First-principles data

Calculations on Ge (space group No. 229) with PBEsol yield a DOS near E_F (about ±0.2 eV) of 0.498 states/eV per atom and a mean Fermi speed of 15.65 10⁵ m/s.
Calculations on Cd6MgS7 (space group No. 160) with PET-OMat-S (machine-learned potential) yield a mean atomic volume of 25.7 Å³ per atom.
With PBEsol, we obtain for CoLaGe (space group No. 129) (FM ordering) a unit-cell parameter a of 4.120 angstrom, a c of 7.004 angstrom, a mass per unit volume of 7.556 g/cm3 and a mean distance to the closest neighbouring atom of 2.596 angstrom. In experiments on CoLaGe (P4/nmm), a = 4.194, c = 7.028 Å (diffraction).
With rVV10, we obtain for CO2 (space group R-3c) (at 1 GPa) a mean atomic volume of 12.7 Å³ per atom. Experiment gives CO2 (Pa-3) at ambient pressure a volume of 14.82 Å³/atom (150 K, diffraction).